Crystal, Symmetry, System, Method, Remark, Result, experimental value
Sc2HfTe4, "Cmmm, #65", (001) plane strained biaxially by -1%, GGA-PBEsol, without LO-TO splitting, highest zone-center phonon 256 cm⁻¹, -
CsCl-type CoGa, -, at p = 6 GPa, HSE06 hybrid DFT, -, volume 11.1 Å³ per atom, CoGa (Pm-3m) at ambient pressure: volume = 11.98 Å³/atom (diffraction)
La3As2O, Immm, -, HSE06 hybrid DFT, -, formation energy -2.02 eV per atom, -
wurtzite cadmium(II) telluride, -, (11-20) plane strained biaxially by -0.75%, PET-OMat-S (machine-learned potential), -, "energy relative to the unstrained cell 0.658 meV/atom; mean in-plane stress, positive in tension -0.392 GPa", -